Simulation summary

DFT (PBEsol) run on NiAs-type PtSb (space group #194) finished: DOS near EF (about ±0.2 eV) = 0.469 states/eV per atom, mean carrier speed at the Fermi energy = 7.819 10⁵ m/s
DFT-LDA run on NbSnS3Se (space group #156) finished: DOS near EF (about ±0.2 eV) = 0.419 states/eV per atom
WC run on Cu2PdSn (space group #225) finished: DOS near EF (about ±0.2 eV) = 0.325 states/eV per atom, mean carrier speed at the Fermi energy = 9.888 10⁵ m/s
DFT (PBEsol) run on GeSi4C (space group P3m1), +1% biaxial strain in the (0001) plane finished: DOS near EF (about ±0.2 eV) = 0.132 states/eV per atom, strain-induced change in total energy = 1.944 meV/atom, mean in-plane stress σ∥ (positive = tensile) = 1.864 GPa
PBE+SOC run on Hf3S2Se3Te (space group #156), +2.4% (0001) biaxial strain finished: DOS near EF (about ±0.2 eV) = 0.114 states/eV per atom
RPBE run on Fe2CoNi (space group #10) finished: DOS near EF (about ±0.2 eV) = 0.876 states/eV per atom, mean carrier speed at the Fermi energy = 2.876 10⁵ m/s, electron spin polarization in an energy window around EF = -58.40 %, maximum atom-resolved spin moment = 2.534 μB
DFT (PBE) run on TaNb2CN2 (space group Immm), +1.5% uniaxial strain along [010], other dimensions held finished: DOS near EF (about ±0.2 eV) = 0.438 states/eV per atom
revPBE+SOC run on hexagonal PtPb finished: DOS near EF (about ±0.2 eV) = 0.493 states/eV per atom, mean carrier speed at the Fermi energy = 7.747 10⁵ m/s
r2SCAN meta-GGA run on fcc Co finished: DOS near EF (about ±0.2 eV) = 0.647 states/eV per atom, mean carrier speed at the Fermi energy = 5.390 10⁵ m/s, electron spin polarization in an energy window around EF = -60.84 %, maximum atom-resolved spin moment = 1.874 μB [measured: Co (cubic close-packed (fcc), nanocrystalline, Fm-3m): ordered moment = 1.8 μB (film, 21.6 nm, for Co, 300 K, SQUID magnetometry)]
DFT (PBE) run on TlMnLaMoO6 (space group #216) finished: DOS near EF (about ±0.2 eV) = 0.376 states/eV per atom, electron spin polarization in an energy window around EF = -2.81 %, maximum atom-resolved spin moment = 3.511 μB
DFT (PBEsol) run on Co2FeIn (space group #123) (remark: doubtful) finished: DOS near EF (about ±0.2 eV) = 0.356 states/eV per atom, electron spin polarization in an energy window around EF = 20.00 %
DFT (PBE) run on Li2FeCoP2 (space group #115) finished: DOS near EF (about ±0.2 eV) = 0.239 states/eV per atom
DFT-LDA run on TaMo7 (space group C2/m), at 4 GPa finished: DOS near EF (about ±0.2 eV) = 0.550 states/eV per atom
PBE+rVV10L run on ReAsBr (space group #187), lattice fixed to that of RePBr finished: DOS near EF (about ±0.2 eV) = 0.925 states/eV per atom, electron spin polarization in an energy window around EF = 13.79 %, maximum atom-resolved spin moment = 0.557 μB
vdW-DF-cx run on WMoSe6 (space group #38) finished: DOS near EF (about ±0.2 eV) = 0.455 states/eV per atom
PW91 run on C15 HfZn2 (space group Fd-3m) finished: DOS near EF (about ±0.2 eV) = 1.127 states/eV per atom
WC run on CaSn (space group #63), -1% uniaxial deformation along [001] finished: DOS near EF (about ±0.2 eV) = 0.471 states/eV per atom, strain-induced change in total energy = 0.534 meV/atom, uniaxial stress σ (positive in tension) = -0.716 GPa
PW91 run on L12 ScPt3 (space group #221) finished: DOS near EF (about ±0.2 eV) = 0.672 states/eV per atom, mean carrier speed at the Fermi energy = 3.947 10⁵ m/s
DFT-LDA run on B2 ScPt (space group Pm-3m) finished: DOS near EF (about ±0.2 eV) = 0.597 states/eV per atom, mean carrier speed at the Fermi energy = 7.557 10⁵ m/s, direction-averaged Drude plasma frequency = 7.292 eV, product of resistivity and electron mean free path, averaged over directions = 7.102 10⁻¹⁶ Ω m²
DFT (PBE) run on tetrataenite (NiFe), +3% (100) biaxial strain finished: DOS near EF (about ±0.2 eV) = 0.654 states/eV per atom, mean carrier speed at the Fermi energy = 4.562 10⁵ m/s, electron spin polarization in an energy window around EF = -37.08 %, maximum atom-resolved spin moment = 2.606 μB [measured: unstrained Fe0.5Ni0.5 (alloy, Fm-3m): ordered moment = 2.6 μB (for Fe, neutron diffraction and magnetometry)]
DFT (PBE) run on Co2Ag (space group #140) finished: DOS near EF (about ±0.2 eV) = 0.910 states/eV per atom, electron spin polarization in an energy window around EF = -65.51 %, maximum atom-resolved spin moment = 1.746 μB
DFT (PBEsol) run on Ni2In-type Cu2In, 2.5 GPa finished: DOS near EF (about ±0.2 eV) = 0.189 states/eV per atom
revTPSS run on Au3In2Sn (space group #12) finished: DOS near EF (about ±0.2 eV) = 0.293 states/eV per atom
DFT (PBEsol) run on MnVO3 (space group R-3), on the lattice of MnNiO3 finished: DOS near EF (about ±0.2 eV) = 0.502 states/eV per atom, electron spin polarization in an energy window around EF = -6.41 %, maximum atom-resolved spin moment = 3.604 μB